Simulation summary

Crystal & Symmetry & Case & Functional & Remark & Atomic volume [Å³ per atom] & measured \\
\hline
C$_{17}$H$_{10}$FN$_3$O$_2$ & P-1, no. 2 & - & PET-OMat-S+D3(BJ) (machine-learned potential) & doubtful: the cell isn't fully relaxed & 9.8 & volume = 10.26 Å³/atom (293 K, diffraction) \\
GdAu$_2$Li & Fm-3m, no. 225 & - & PET-OMat-S (machine-learned potential) & - & 21.0 & - \\
Li$_4$HF$_3$ & Pm-3m, no. 221 & -0.75% uniaxial strain parallel to [111] & DFT (LDA) & - & 7.7 & - \\
Sn2Ta2O7 & C2/m & +2% biaxial strain in the (001) plane & PET-OMat-S (machine-learned potential) & - & 14.6 & unstrained Sn2Ta2O7 (Fd-3m): volume = 13.04 Å³/atom (diffraction) \\
BeTl$_2$SiTe$_4$ & Fmm2, no. 42 & - & DFT-PBEsol & - & 27.8 & - \\
ordered Al$_{0.25}$Ga$_{0.75}$P$_{0.25}$As$_{0.5}$Sb$_{0.25}$ & P1, no. 1 & - & DFT-PBEsol & - & 23.5 & - \\
Nb3In & Pm-3n & - & DFT-r2SCAN & - & 18.7 & volume = 18.64 Å³/atom (diffraction) \\
CaMnPH & P6$_3$mc, no. 186 & - & DFT-PBEsol & not the ground state & 15.9 & - \\
Mg$_3$BN$_3$ & P4/mmm, no. 123 & - & SOGGA11 & - & 10.7 & Mg3BN3 (P63/mmc): volume = 12.46 Å³/atom (diffraction) \\
NbCoNi$_2$Al$_4$ & P4/mmm, no. 123 & - & MS-B86bl & - & 13.2 & - \\
ordered Mg$_{0.5}$Cd$_{0.5}$Se & P3m1, no. 156 & - & DFT-r2SCAN & - & 27.6 & - \\
rock-salt InP & Fm-3m, no. 225 & - & DFT-PBEsol & - & 20.3 & InP (F-43m): volume = 25.03 Å³/atom (diffraction) \\
GeSe$_2$ & P4$_1$2$_1$2, no. 92 & - & r2SCAN+rVV10 & - & 26.7 & - \\
C20H16Br2 & P-1 & +1.6% biaxial strain in the (001) plane & rVV10 & - & 10.4 & unstrained C20H16Br2 (P-1): volume = 10.60 Å³/atom (133 K, diffraction) \\
Ga$_3$Al$_2$N$_2$P$_3$ & Cm, no. 8 & - & DFT-PBEsol & - & 16.0 & - \\
RbBe$_4$As$_3$ & P4/mmm, no. 123 & - & CHGNet 0.3.0 (machine-learned potential) & - & 17.9 & - \\